Computed values

Q: What does PBE+D4+U give for BaEuSi4 in #164?
A: The total magnetic moment per atom is 1.17 μ_B/atom.

Q: What does LDA give for CdZn2O3 in #156 (remark: doubtful: it includes the strain energy of another functional's geometry)?
A: The ΔE_f is -1.55 eV/atom.

Task: estimate the r2SCAN result for TaNb5C6 in #174 (+2% isotropic strain within the (0001) plane).
Answer: cell parameter a 5.417 angstrom, length of lattice vector c 5.910 angstrom, D_calc 7.933 g/cc, mean nearest-neighbour (NN) spacing 2.179 angstrom, shortest Nb nearest-neighbour distance 2.157 angstrom and maximum first-shell bond length around niobium 2.238 angstrom

Q: What does PBE give for MoAl in P-6m2?
A: The density of states within about 0.2 eV of the Fermi energy is 0.636 states/eV per atom and the mean Fermi velocity ⟨v_F⟩ is 5.953 10⁵ m/s.

Task: estimate the PBEsol result for Pt5Pd2NiSi8 in #6 (+1.2% axial strain in the [010] direction).
Answer: density of states within about 0.4 eV of the Fermi energy 0.277 states/eV per atom

Task: estimate the MACE-MPA-0 (machine-learned potential) result for ThB2C in R-3m.
Answer: VRH shear modulus G 90.32 GPa, modulus of elasticity (Hill average) 234.6 GPa, elastic stiffness c11 373.5 GPa, elastic stiffness c12 118.8 GPa, elastic stiffness c13 121.9 GPa and elastic stiffness c33 286.1 GPa

Q: What does LAK give for BaCaRu2O6 in #123 (P = 10 GPa)?
A: The density of states within about 0.2 eV of the Fermi energy is 0.231 states/eV per atom, the degree of spin polarisation around E_F is -70.63 % and the largest local magnetic moment (spin contribution) is 1.476 Bohr magnetons.

Task: estimate the PBEsol result for InBi in #59 (-3% isotropic strain within the (001) plane).
Answer: maximum first-shell bond length around indium 3.526 angstrom and perpendicular strain ε_⊥ along the (001) normal 4.612 %

Q: What does PBE give for SrZrO3 in Cmcm?
A: The theoretical min. direct gap is 3.451 eV.

Q: What does PBE give for Ni3Ga2Sn2 in #8 (+1% axial strain in the [100] direction)?
A: The density of states within about 0.2 eV of the Fermi energy is 0.479 states/eV per atom, the strain energy E_s is 0.285 meV per atom and the longitudinal stress in uniaxial tension (+) or compression (−) is 0.871 GPa.

Q: What does SevenNet-l3i5+D3(BJ) (machine-learned potential) give for HfSnSSe3 in #156?
A: The cell volume per atom is 24.5 Å³/atom.

Task: estimate the PBEsol result for BaCaV2O6 in #123 (constrained to the SrCaV2O6 lattice).
Answer: density of states within about 0.2 eV of the Fermi energy 0.308 states/eV per atom and degree of spin polarisation around E_F 7.61 %

Q: What does PBE give for Tl2CrMnCl6 in #123 (under uniaxial strain of -3% in the [100] direction, other dimensions fixed)?
A: The density of states within about 0.2 eV of the Fermi energy is 0.100 states/eV per atom, the largest local magnetic moment (spin contribution) is 4.325 Bohr magnetons, the strain energy E_s is 5.936 meV per atom and the longitudinal stress in uniaxial tension (+) or compression (−) is -2.255 GPa.

Q: What does PBEsol give for Ca3NAs in Pnma?
A: The conduction-band effective mass is 0.32 mₑ.

Task: estimate the PBEsol result for W2TiVSe8 in #35.
Answer: density of states within about 0.4 eV of the Fermi energy 0.628 states/eV per atom

Q: What does LDA give for 3C-SiC in F-43m?
A: The theoretical band gap is 1.38 eV.
In the lab, it shows a band gap of 2.39 eV (cubic, 300 K).

Q: What does PET-MAD-S 1.6 (machine-learned potential) give for Li2AgNbO4 in P-6m2 (at 12 GPa)?
A: The cell volume per atom is 11.4 Å³/atom.

Task: estimate the LAK result for Y2In2AlN5 in #166 (remark: doubtful: it includes the strain energy of another functional's geometry).
Answer: ΔE_f -0.87 eV/atom

Task: estimate the PBE result for Hg3AsBi in #67 (constrained to the Cd3AsBi lattice).
Answer: mean nearest-neighbour (NN) spacing 2.817 angstrom and mean Hg-site bond distance (CN = 2) 2.770 angstrom

Q: What does rev-vdW-DF2 give for BePbSTe in #160 (under uniaxial strain of +2.4% in the [11-20] direction, other dimensions fixed)?
A: The mean nearest-neighbour (NN) spacing is 2.380 angstrom, the shortest Pb nearest-neighbour distance is 2.826 angstrom and the maximum first-shell bond length around lead is 2.826 angstrom.

Task: estimate the PBEsol result for InTe in #225.
Answer: cell volume per atom 29.2 Å³/atom
Experiment gives it a volume of 29.22 Å³/atom (diffraction).

Task: estimate the PBEsol result for CuIn2Te4 in I-4 (+2% biaxial strain in the (100) plane).
Answer: cell volume per atom 31.2 Å³/atom

Task: estimate the PBEsol result for Cd2Sb2O7 in #227.
Answer: cell volume per atom 12.5 Å³/atom

Q: What does mBJ give for Cd2Sn2S3Se in Cm (at 2 GPa)?
A: The theoretical min. direct gap is 1.109 eV.

Task: estimate the r2SCAN result for KInSe2 in #115 (remark: without LO-TO splitting).
Answer: highest-frequency Γ mode without LO–TO splitting 220 cm^-1

Task: estimate the r2SCAN result for Sc3Al2N5 in #12 (+1.5% isotropic strain within the (100) plane).
Answer: cell volume per atom 10.5 Å³/atom

Task: estimate the PBE+D3 result for GaInAl2N4 in P4/mmm (at 8 GPa) (remark: doubtful).
Answer: hole eff. mass (directional harmonic avg.) 0.443 mₑ

Q: What does PW91 give for a sheet of PbO?
A: The VBM depth below vacuum is 4.72 eV.

Task: estimate the PET-OMat-S (machine-learned potential) result for GeV3C3Sn in #156 (remark: doubtful: it includes the strain energy of another functional's geometry).
Answer: ΔE_f 0.25 eV/atom

Q: What does PBE give for ZrMoO2 in #174?
A: The D_calc is 7.508 g/cc, the mean nearest-neighbour (NN) spacing is 2.144 angstrom, the cell parameter a is 4.992 angstrom, the length of lattice vector c is 6.738 angstrom and the mean Mo-site bond distance (CN = 6) is 2.254 angstrom.

Task: estimate the PET-MAD-S 1.6 (machine-learned potential) result for Pb3HgVP4 in #215.
Answer: cell volume per atom 27.3 Å³/atom

Task: estimate the MACE-MPA-0 (machine-learned potential) result for wurtzite AlN in P63mc (-1% biaxial strain in the (0001) plane).
Answer: lowest optical-branch frequency at the BZ center (negative for an imaginary mode) 221.0 cm^-1